beta-AlH3: theory against experiment

Formation energy: calculated: PET-OMAD-S (machine-learned potential) -0.015 eV/atom; AM05 0.003 eV/atom; PBEsol -0.024 eV/atom; PBE+D3 -0.022 eV/atom; PET-OMat-S (machine-learned potential) -0.038 eV/atom; r2SCAN -0.058 eV/atom; HSE06 -0.046 eV/atom; PBE -0.013 eV/atom | experiment: -8.001 kJ/mol, or -0.02073 eV/atom (formation enthalpy, powder, DSC); -7.99 kJ/mol, or -0.0207 eV per atom (formation enthalpy, by differential scanning calorimetry)
Lattice constant a: calculated: PBE 9.065 Å; PBEsol 9.013 Å | experiment: 9.004 Å (powder neutron and synchrotron X-ray diffraction)